r2SCANh predicts that AlTi2O5 (space group Cmcm) has a formation energy of -3.28 eV per atom. r2SCAN+U gives orthorhombic K3Ni2O4 (space group Cmcm) a formation energy of -1.33 eV per atom. r2SCAN+rVV10 predicts that Mg2CdSe3 (space group Cc) has a formation energy of -1.21 eV per atom. DFT (r2SCAN) gives V6RhCu (space group Pm-3) a formation energy of -0.17 eV per atom. r2SCANh gives monoclinic CdGa4As4S (space group Cm) a formation energy of -0.53 eV per atom. DFT (r2SCAN) gives monoclinic WAs2 (space group C2/m) a formation energy of -0.07 eV per atom. DFT (r2SCAN) gives tetragonal Nd2MgGe2 (space group P4/mbm) a formation energy of -0.87 eV per atom. optB86b-vdW predicts that monoclinic TaSb2 (space group C2/m) has a formation energy of -0.15 eV per atom. r2SCAN+rVV10 gives monoclinic HfSe3 (space group P21/m) a formation energy of -1.17 eV per atom. r2SCAN+rVV10 gives tetragonal NaInGeSe4 (space group I-4) a formation energy of -0.70 eV per atom. DFT (r2SCAN) gives Cs3AuSi4 (space group Pmmn) a formation energy of -0.24 eV per atom. DFT (r2SCAN) predicts that monoclinic Sm8Sb3O8 (space group C2/m) has a formation energy of -3.02 eV per atom. DFT (r2SCAN) gives orthorhombic TcNi2 (space group Immm) a formation energy of 0.02 eV per atom. DFT (r2SCAN) gives rhombohedral Y3Pd4 (space group R-3) (spin polarisation off) a formation energy of -0.93 eV per atom. As measured, Y3Pd4 (R-3) has a formation enthalpy of -649.6 kJ/mol (powder, direct synthesis calorimetry at 1473 K). DFT (r2SCAN) predicts that orthorhombic Zn2SiTe4 (space group Pnma) has a formation energy of -0.31 eV per atom. DFT (r2SCAN) predicts that orthorhombic ThRu2Al10 (space group Cmcm) has a formation energy of -0.55 eV per atom. DFT (r2SCAN) predicts that Ag4HgI6 (space group Cc) has a formation energy of -0.32 eV per atom. DFT (r2SCAN) gives cubic Ag2ZrAl (space group Fm-3m) a formation energy of -0.17 eV per atom. DFT (r2SCAN) predicts that monoclinic ErThCo (space group P21/m) has a formation energy of -0.09 eV per atom. DFT (r2SCAN) predicts that orthorhombic Zr3SiC (space group Cmcm) has a formation energy of -0.88 eV per atom. r2SCAN+rVV10 gives MgSb4Se7 (space group C2/m) a formation energy of -0.47 eV per atom. DFT (r2SCAN) gives tetragonal RaCu2O2 (space group I41/amd) a formation energy of -1.42 eV per atom. DFT (r2SCAN) predicts that fluorite-type CoSi2 has a formation energy of -0.40 eV per atom. As measured, CoSi2 (Fm-3m) has a formation enthalpy of -0.356 eV/atom (298 K). r2SCAN+rVV10 predicts that orthorhombic CdAlSbSe (space group I212121) has a formation energy of -0.47 eV per atom.